DFT (r2SCAN) run on Ti5Pt3 (Cmmm), Co substituting for Pt (next to 4 Pt and 8 Ti), 1 in 12 finished: density of states within about 0.4 eV of the Fermi energy = 1.151 states/eV per atom
HSEsol run on CaLa2ThN4(100) surface (#139), 7.7 Å slab finished: VBM depth below vacuum = 3.36 eV
hybrid DFT (HSE06) run on Mg2PtSn(11-20) surface (#194), 11.5 Å slab finished: calculated E_gap = 0.00 eV
hybrid DFT (HSE06) run on LiTlSSe (#24), neutral antisite S on the Se sublattice, 32-atom simulation cell finished: calculated maximum bandgap in the neighbourhood of the Fermi energy = 1.918 eV, calculated electronic gap between occupied and empty levels = 1.918 eV
DFT (r2SCAN) run on ScHfRuIr (Imm2) finished: calculated E_gap = 0.00 eV
r2SCAN+rVV10 run on RuAgCuO4 (Imma) finished: density of states within about 0.4 eV of the Fermi energy = 0.234 states/eV per atom, spin polarization around the Fermi energy = -10.73 %, highest spin moment of any atom = 1.598 μ_B
DFT (PBEsol) run on Y2Au2Pb (#136), Sn replacing Pb, 1/8 substitution finished: density of states within about 0.4 eV of the Fermi energy = 0.487 states/eV per atom
DFT (PBEsol) run on Ge4Se5O3 (#1) finished: volume per atom = 22.6 Å³ per atom
DFT (PBEsol) run on Fe2PtNi(10-10) surface (#166), 4.5 Å slab finished: work function = 4.97 eV
DFT (PBEsol) run on Tl2HfBr2I4 (#12) finished: electron effective mass = 0.94 m_0
PET-OMat-S (machine-learned potential) run on Pt2PdNi4 (R3m) finished: lowest zone-centre optic mode frequency (negative when imaginary) = 41.38 cm^-1
PBEsol+DMFT run on Ti3CuAl2(001) surface (#10), 6.8 Å slab finished: largest lasting magnetic moment of any d shell in the paramagnetic regime = 0.394 μ_B, largest instantaneous d-shell moment m_inst = 1.731 μ_B, effective mass enhancement = 1.331
HSE12s run on LaRhGa(100) surface (#129), 10.7 Å slab finished: density of states within about 0.2 eV of the Fermi energy = 0.698 states/eV per atom
OFR2 run on HfZr2Ga2 (#127) finished: density of states within about 0.4 eV of the Fermi energy = 1.001 states/eV per atom
TM run on CrRh8, (100) film, parent-cubic {110} orientation, thickness of about 8 Å, with replacement of the outermost rhodium by gold finished: magnetization M = 0.09 μ_B/atom
AM05 run on GaTaO4 (Pna21), (010) surface, 13.9 Å film finished: calculated E_gap = 3.15 eV [observed: bulk GaTaO4 (P2/c): band gap = 4.61 eV (powder, diffuse reflectance)]
DFT (PBEsol) run on Tl2VF6 (#225), neutral native F interstitial, 36-atom simulation cell finished: density of states within about 0.4 eV of the Fermi energy = 0.530 states/eV per atom, spin polarization around the Fermi energy = 84.95 %, cell spin magnetic moment = 3 μ_B, highest spin moment of any atom = 0.650 μ_B
LAK run on ZrTi3Si4O16 (#5) (remark: doubtful) finished: electron effective mass = 5.32 m_0
r2SCAN+D3(BJ) run on Bi4Sb2Se3Te6 (#156) finished: unit-cell parameter a = 4.268 Å, unit cell dimension c = 30.59 Å
PET-OMat-S (machine-learned potential) run on Sc3Hf2Sb3 (#193), In replacing Sb, 1/12 substitution finished: energy of substitution = 1.08 eV
r2SCAN+D3(BJ) run on Sr2AgO2Br(11-20) surface (#166), 6.0 Å slab finished: surface energy = 0.81 J/m²
r2SCAN+rVV10 run on FeCoPI (#25), sheet, 3 monolayers (remark: doubtful) finished: work function = 3.07 eV
DFT-LDA run on MgLaNi2As2(11-20) surface (#164), 8.2 Å slab finished: density of states within about 0.2 eV of the Fermi energy = 0.649 states/eV per atom
DFT (r2SCAN) run on WMo2Si6 (Fmmm), (001) surface, 6.8 Å film finished: average nearest-neighbor distance ⟨d_NN⟩ = 2.541 Å, slab thickness between the outermost nuclei = 4.532 Å, shortest interatomic distance d_min = 2.521 Å
hybrid DFT (HSE06) run on LiCdInSe3 (#8) finished: E_f = -0.92 eV atom⁻¹
DFT (PBEsol) run on TaPt5 (#12) finished: E_f = -0.54 eV atom⁻¹
hybrid DFT (HSE06) run on CdAs2 (Pna21) finished: volume per atom = 27.5 Å³ per atom
MACE-MPA-0 (machine-learned potential) run on Ca2ZnCdAs2 (#10) finished: E_f = -0.71 eV atom⁻¹
DFT (r2SCAN) run on HfW3Mo4N8 (#6), Se replacing N (site 2 of 8), 1/16 substitution finished: energy of substitution = 3.83 eV
HISS run on Ca3Cu8Ga3 (#2), Sc replacing Ca (15-fold site), 1/6 substitution finished: density of states within about 0.4 eV of the Fermi energy = 0.321 states/eV per atom
DFT (PBEsol) run on AgZn2Ga(110) surface (#123), 4.8 Å slab finished: surface energy = 0.61 J/m²
PET-MAD-S 1.6 (machine-learned potential) run on Cu2InGaSe4 (#82) finished: volume per atom = 25.0 Å³ per atom